Calculated properties

LDA predicts that Mg3ZnO4 (P4/mmm) (uniaxially strained by -4.5% along [001], zero transverse strain) (remark: without LO-TO splitting) has a maximum zone-center phonon frequency (no LO-TO splitting) of 695 1/cm. rigid-ion Morse (force field) predicts that Sr2ZrTiO6 (P4/mmm) (remark: without LO-TO splitting) has a maximum zone-center phonon frequency (no LO-TO splitting) of 942 1/cm. PBE gives silver aluminium telluride (I-42d) (under biaxial strain of +1.5% in the (001) plane) (remark: without LO-TO splitting) a maximum zone-center phonon frequency (no LO-TO splitting) of 298 1/cm. r²SCAN gives GeTiO3 (Pm-3m) (remark: without LO-TO splitting) a maximum zone-center phonon frequency (no LO-TO splitting) of 567 1/cm. LDA gives Mn2PtNi (Pmmm) (under biaxial strain of +1% in the (001) plane) (remark: doubtful; without LO-TO splitting) a maximum zone-center phonon frequency (no LO-TO splitting) of 296 1/cm. rigid-ion Morse (force field) gives rutile titania (P4_2/mnm) (under biaxial strain of -1.5% in the (100) plane) (remark: without LO-TO splitting) a maximum zone-center phonon frequency (no LO-TO splitting) of 900 1/cm. Measurements on unstrained TiO2 (rutile, P42/mnm) find a highest zone-centre phonon of 826 cm⁻¹ (Raman). r²SCAN predicts that rock-salt ZrN (Fm-3m) (remark: without LO-TO splitting) has a maximum zone-center phonon frequency (no LO-TO splitting) of 489 1/cm. PET-OMat-S (machine-learned potential) predicts that TiMoN2 (P6_3/mmc) ((0001) plane strained biaxially by -3%, remaining dimensions unchanged) (remark: without LO-TO splitting) has a maximum zone-center phonon frequency (no LO-TO splitting) of 685 1/cm. LDA gives Zn4HgS5 (I-4m2) (remark: without LO-TO splitting) a maximum zone-center phonon frequency (no LO-TO splitting) of 348 1/cm. Stillinger-Weber (force field) gives a sheet of MoSSe (+1.2% biaxial strain in its plane) (remark: without LO-TO splitting) a maximum zone-center phonon frequency (no LO-TO splitting) of 488 1/cm. PET-MAD-S 1.6 (machine-learned potential) predicts that Si2GeSn (R3m) (ε_[1-100] = +2.4%, uniaxial) (remark: without LO-TO splitting) has a maximum zone-center phonon frequency (no LO-TO splitting) of 386 1/cm. SevenNet-l3i5 (machine-learned potential) predicts that Ca2SnTiO6 (Amm2) (remark: without LO-TO splitting) has a maximum zone-center phonon frequency (no LO-TO splitting) of 763 1/cm. PBEsol gives rock-salt manganese(II) telluride (remark: not the ground state; without LO-TO splitting) a maximum zone-center phonon frequency (no LO-TO splitting) of 160 1/cm. Experiment gives MnTe (F-43m) a highest zone-centre phonon of 190 cm⁻¹ (film, 17 K, Raman scattering). WC predicts that MgSi2 (P-3m1) (remark: without LO-TO splitting) has a maximum zone-center phonon frequency (no LO-TO splitting) of 443 1/cm. PET-OMAD-S (machine-learned potential) predicts that B2Al2N3P (Pmm2) (remark: without LO-TO splitting) has a maximum zone-center phonon frequency (no LO-TO splitting) of 944 1/cm. r²SCAN predicts that vacancy-ordered double perovskite cesium chloroplatinate (remark: without LO-TO splitting) has a maximum zone-center phonon frequency (no LO-TO splitting) of 331 1/cm. As measured, it has a highest zone-centre phonon of 335 cm⁻¹ (powder, Raman). MACE-MPA-0 (machine-learned potential) predicts that LiOsSn2O6 (Fm-3m) (remark: without LO-TO splitting) has a maximum zone-center phonon frequency (no LO-TO splitting) of 732 1/cm. PET-OMat-S (machine-learned potential) predicts that HfTi2NiSi4 (Pm) (remark: without LO-TO splitting) has a maximum zone-center phonon frequency (no LO-TO splitting) of 454 1/cm. r2SCAN+rVV10 gives boron nitride (P-6m2) ((0001) plane strained biaxially by +3%, remaining dimensions unchanged) (remark: without LO-TO splitting) a maximum zone-center phonon frequency (no LO-TO splitting) of 1208 1/cm. Measurements on unstrained BN (hexagonal, AA' stacking, P63/mmc) find a highest zone-centre phonon of 1366 cm⁻¹ (Raman spectroscopy). PBEsol gives SiGe (P-6m2) (under biaxial strain of -1% in the (10-10) plane) (remark: without LO-TO splitting) a maximum zone-center phonon frequency (no LO-TO splitting) of 475 1/cm. In the lab, Si0.5Ge0.5 (diamond-type random alloy, Fd-3m) shows a highest zone-centre phonon of 490 cm⁻¹ (film, 300 K, Raman scattering). PBEsol gives SnSi4C5 (P3m1) (remark: without LO-TO splitting) a maximum zone-center phonon frequency (no LO-TO splitting) of 921 1/cm. r²SCAN predicts that a two-dimensional structure of Hf2Zr3S10 (biaxial strain ε_∥ = -2.4%) (remark: without LO-TO splitting) has a maximum zone-center phonon frequency (no LO-TO splitting) of 360 1/cm. PET-MAD-S 1.6 (machine-learned potential) gives Sc3YBN5 (R3m) (remark: without LO-TO splitting) a maximum zone-center phonon frequency (no LO-TO splitting) of 664 1/cm. PET-OMat-S (machine-learned potential) predicts that CoPt3Si8 (R-3m) (remark: without LO-TO splitting) has a maximum zone-center phonon frequency (no LO-TO splitting) of 379 1/cm. LDA predicts that Al2PAs (R3m) (remark: without LO-TO splitting) has a maximum zone-center phonon frequency (no LO-TO splitting) of 422 1/cm. LDA gives Pb2HfSnO6 (C2/m) (remark: without LO-TO splitting) a maximum zone-center phonon frequency (no LO-TO splitting) of 780 1/cm. PET-OMAD-S (machine-learned potential) predicts that Ca2ZnO2Cl2 (I4/mmm) (P = 15 GPa) (remark: without LO-TO splitting) has a maximum zone-center phonon frequency (no LO-TO splitting) of 733 1/cm. rev-vdW-DF2 predicts that tetragonal PTO (P4mm) (remark: without LO-TO splitting) has a maximum zone-center phonon frequency (no LO-TO splitting) of 644 1/cm. When PbTiO3 (P4mm) is measured, the highest zone-centre phonon is 794 cm⁻¹ (tetragonal, single crystal, A1(LO3) mode, Raman). PBEsol predicts that niningerite (magnesium sulphide) (under biaxial strain of +0.75% in the (111) plane) (remark: without LO-TO splitting) has a maximum zone-center phonon frequency (no LO-TO splitting) of 237 1/cm. Experiment gives unstrained MgS (Fm-3m) a highest zone-centre phonon of 240 cm⁻¹ (infrared spectroscopy). PBE gives nitratine (sodium nitrate) (P = 1.5 GPa) (remark: without LO-TO splitting) a maximum zone-center phonon frequency (no LO-TO splitting) of 1381 1/cm. Experimentally, NaNO3 (R-3c) has a highest zone-centre phonon of 1384 cm⁻¹ (powder, film, micro-Raman). PET-OMAD-S (machine-learned potential) predicts that white tin (tin) (ε_[110] = -2.4%, uniaxial) (remark: without LO-TO splitting) has a maximum zone-center phonon frequency (no LO-TO splitting) of 135 1/cm. In experiments on Sn (β-Sn, I41/amd), the highest zone-centre phonon is 126.6 cm⁻¹ (Γ5 mode, zero-pressure value of fit to pressure data, Raman spectroscopy). SevenNet-l3i5 (machine-learned potential) gives Pb3HfTi2O9 (P4mm) (remark: without LO-TO splitting) a maximum zone-center phonon frequency (no LO-TO splitting) of 871 1/cm.